1. GaAlP2 in R3m, on the lattice of GaAlAs2: DFT-PBE B0 44 GPa
2. In2CdSe2Te2 in C2, No. 5: DFT-PBE B0 24 GPa
3. NbC (niobium monocarbide) in Fm-3m, No. 225, with the lattice vectors of HfC: DFT-PBE B0 198 GPa; vs experiment: unstrained NbC (Fm-3m): bulk modulus 300 GPa (ultrasonic)
4. tin silicide (SnSi11) in Cm, No. 8: MACE-MPA-0 (machine-learned potential) B0 85 GPa
5. Ti2CoNiSi2 in P21/m: DFT-PBE B0 178 GPa
6. Co-Cu-Al compound Co2Cu3Al2 in R3m, No. 160: EAM (force field) B0 84 GPa
7. CsKCr4As4 in C2/m: PET-OMat-S (machine-learned potential) B0 48 GPa
8. BaSrV2O6 in Fm-3m: PET-OMat-S (machine-learned potential) B0 158 GPa
9. L10 NiFe in P4/mmm: CHGNet 0.3.0 (machine-learned potential) B0 106 GPa
10. Li6BSi2 in P-62m, No. 189: PET-OMat-S (machine-learned potential) B0 50 GPa
11. ordered Mg0.5Zn0.5O in Pmc2_1, No. 26: DFT-PBEsol B0 133 GPa
12. bcc tantalum: DFT (LDA) B0 223 GPa; vs experiment: bulk modulus 194 GPa (bcc, ultrasonic measurement)
13. PdTe2 (palladium ditelluride) in Pa-3, No. 205: DFT-PBEsol (remark: doubtful: differences from other cells or methods may come from unequal k-meshes, smearings or other settings) B0 91 GPa; vs experiment: PdTe2 (trigonal CdI2 type, P-3m1): bulk modulus 102 GPa (high-pressure X-ray diffraction)
14. Ru-Pt compound Ru3Pt in Pm-3m, No. 221: DFT-PBE B0 301 GPa
15. Ba2RuNbO6 in P4/mmm: MACE-MPA-0 (machine-learned potential) B0 155 GPa
16. Al6PAs3Sb2 in P3m1, No. 156: PET-OMat-S (machine-learned potential) B0 60 GPa
17. Zn6S5Te in P3m1, No. 156: Stillinger-Weber (force field) B0 105 GPa
18. SnS (tin monosulfide) in P6_3/mmc, No. 194: vdW-DF2 B0 43 GPa; vs experiment: SnS (Pnma): bulk modulus 38.68 GPa (polycrystal, 97% dense, ultrasonic speeds)
19. ScAlAs2 in R3m: PET-OMat-S (machine-learned potential) B0 57 GPa
20. MoSeTe in P63mc: rev-vdW-DF2 B0 44 GPa
21. ruthenium iridium oxide (Ru3IrO8) in Cmmm, No. 65: GFN1-xTB (tight binding) B0 172 GPa
22. Sn in Pm-3m: DFT-PBE B0 44 GPa; vs experiment: Sn (I41/amd): bulk modulus 53 GPa
23. Ga2AlP3 in P3m1: GFN1-xTB (tight binding) B0 69 GPa
24. Cd2HgS2Se in P3m1: PET-MAD-S 1.6 (machine-learned potential) B0 54 GPa
25. scandium gold carbide (ScAuC) in P6_3mc, No. 186: PET-MAD-S 1.6 (machine-learned potential) B0 107 GPa
26. Zr5CN4 in C2/m, No. 12: MACE-MPA-0 (machine-learned potential) B0 249 GPa
27. tetragonal lanthanum oxychloride in P4/nmm, No. 129: DFT-PBEsol B0 81 GPa
28. Au in Fm-3m: EAM (force field) B0 146 GPa; vs experiment: bulk modulus 180 GPa (fcc)
29. lead zinc selenide (PbZnSe2) in R-3m, No. 166: MACE-MPA-0 (machine-learned potential) B0 57 GPa
30. calcium mercury oxide (Ca3HgO4) in P4/mmm, No. 123: SevenNet-l3i5 (machine-learned potential) B0 104 GPa
31. hexagonal tantalum disilicide: DFT-PBEsol B0 197 GPa; vs experiment: bulk modulus 192.5 GPa (295 K, resonant ultrasound spectroscopy)
32. Fe-Co-Pd compound FeCo2Pd in P4mm, No. 99: SevenNet-0 (machine-learned potential) B0 79 GPa